{"formula": "cubic thorium monosulfide", "sg": "#225", "xc": "LAK", "mean atomic volume [Å³ per atom]": 24.3, "observed": "volume = 22.80 Å³/atom (diffraction)"}
{"formula": "B32 LiIn", "xc": "DFT-r2SCAN", "second-order elastic constant C33 [GPa]": 49.3, "second-order elastic constant C44 [GPa]": 37.5, "second-order elastic constant C66 [GPa]": 37.5, "observed": "C44 = 26.66 GPa (single crystal, 293 K, ultrasonic)"}
{"formula": "scheelite-type calcium molybdate", "sg": "#88", "xc": "B3LYP", "second-order elastic constant C33 [GPa]": 116, "second-order elastic constant C44 [GPa]": 32.7, "second-order elastic constant C66 [GPa]": 39.7, "observed": "C33 = 126.5 GPa (tetragonal, single crystal, 298 K), C44 = 36.9 GPa (single crystal, 293 K), C66 = 45.8 GPa (powellite, single crystal, 298 K)"}
{"formula": "orthorhombic Cs2AgF4", "sg": "#64", "xc": "r²SCAN+D3", "mean atomic volume [Å³ per atom]": 20.9, "observed": "Cs2AgF4 (I4/mmm): volume = 21.27 Å³/atom (diffraction)"}
{"formula": "orthorhombic Ag2PdO2", "sg": "#71", "xc": "DFT-PBE", "E_f [eV atom⁻¹]": -0.19}
{"formula": "triclinic tetravanadium heptoxide", "sg": "#2", "xc": "DFT-r2SCAN", "lattice constant a [Å]": 5.543, "lattice constant b [Å]": 6.769, "cell parameter along the c axis [Å]": 6.972, "lattice angle α [degrees]": 64.39, "unit cell parameter beta [degrees]": 70.29, "γ [degrees]": 75.18, "observed": "a = 5.504 Å (four-circle X-ray diffraction, on the paper's own axes)"}
{"formula": "rock-salt niobium monocarbide", "sg": "#225", "xc": "DFT-r2SCAN", "remark": "the same as its TO mode, since it is a metal in this method", "longitudinal optical phonon frequency at the Γ point [1/cm]": 511}
{"formula": "tetragonal TlAgTe2", "sg": "#119", "xc": "revPBE", "lattice constant a [Å]": 3.626, "cell parameter along the c axis [Å]": 19.167, "observed": "a = 3.92, c = 15.22 Å (298 K)"}
{"formula": "D022 VNi3", "sg": "#139", "xc": "revPBE", "lattice constant a [Å]": 3.551, "cell parameter along the c axis [Å]": 7.254, "observed": "a = 3.54, c = 7.22 Å (diffraction)"}
{"formula": "orthorhombic perovskite NaOsO3", "xc": "MS2", "E_f [eV atom⁻¹]": -1.24}
{"formula": "rock-salt rubidium bromide", "case": "on the r2SCAN+rVV10 structure", "xc": "LC-ωPBE", "theoretical smallest direct gap [eV]": 10.63, "observed": "band gap = 7.2 eV (rock salt, mostly low-temperature values)"}
{"formula": "monoclinic arsenic tritelluride", "xc": "AM05", "lattice constant a [Å]": 14.471, "lattice constant b [Å]": 4.016, "cell parameter along the c axis [Å]": 9.812, "unit cell parameter beta [degrees]": 95.43, "observed": "a = 14.337, b = 4.015, c = 9.887 Å (powder diffraction, on the paper's own axes)"}